lonsdaleite Si, +4.5% biaxial strain in the (0001) plane, other dimensions held / PBEsol (remark: doubtful) / m$_{e}$*: 0.14 m0; vs expt.: unstrained Si (Fd-3m): electron mass = 0.191 mₑ (the transverse mass)
La$_{2}$VGe$_{6}$ (space group C2/m, no. 12) / PBE / unit-cell parameter a: 8.636 angstrom / unit-cell edge length b: 8.838 angstrom / c-axis length: 10.44 angstrom / β (conventional cell): 102.0 deg
Ga$_{2}$SeS, nanosheet / r²SCAN / calculated VBM–CBM gap: 2.65 eV
Fe$_{2}$RuNi (space group P4/mmm, no. 123) / PBE (remark: not the ground state) / density ρ: 9.220 g/cc / mean NN distance: 2.504 angstrom / unit-cell parameter a: 3.001 angstrom / c-axis length: 10.86 angstrom / average nearest-neighbor distance at the 14-coordinate Ru site: 2.727 angstrom
HfRuB (space group P$\bar{6}$2m, no. 189) / r²SCAN (remark: doubtful: it includes the strain energy of another functional's geometry) / formation energy from the elements: -0.80 eV/atom
La$_{2}$AuCuSe$_{4}$ (space group Pma2, no. 28), -2.4% biaxial strain in the (001) plane / PBEsol / maximum first-shell bond length around selenium: 2.971 angstrom / strain component in the direction normal to (001): 2.930 %
BiSbSeTe$_{2}$ (space group P2$_{1}$/m, no. 11) / PBE+D3(BJ) / softest optical mode frequency at q = 0 (negative if unstable): 37.99 cm-1
CdCl2-type NiI$_{2}$ / WC (remark: not the ground state; doubtful: so small a gap may close between the k-points) / calculated VBM–CBM gap: 0.02 eV; vs expt.: band gap = 1.7 eV (charge-transfer gap)
LiF$_{2}$H (space group R$\bar{3}$m, no. 166), +2% biaxial strain in the (0001) plane / revPBE+D3(BJ) / E$_{strained}$ − E$_{unstrained}$: 1.640 meV atom⁻¹ / average of the two in-plane principal stresses (tension taken as positive): 1.424 GPa
WMoSe$_{2}$Te$_{2}$ (space group P$\bar{6}$m2, no. 187), -0.75% biaxial strain in the (0001) plane / PET-OMat-S+D3(BJ) (machine-learned potential) / E$_{strained}$ − E$_{unstrained}$: 1.475 meV atom⁻¹ / average of the two in-plane principal stresses (tension taken as positive): -1.448 GPa
PtAuCu$_{2}$Zn$_{4}$ (space group Pmmm, no. 47), on the lattice of CoAuCu2Zn4 / PBEsol / mean NN distance: 2.560 angstrom / average nearest-neighbor distance at the 12-coordinate Pt site: 2.654 angstrom
orthorhombic FeB$_{4}$ / r²SCAN / volume per atom: 7.1 Å³/atom; vs expt.: volume = 7.28 Å³/atom (diffraction)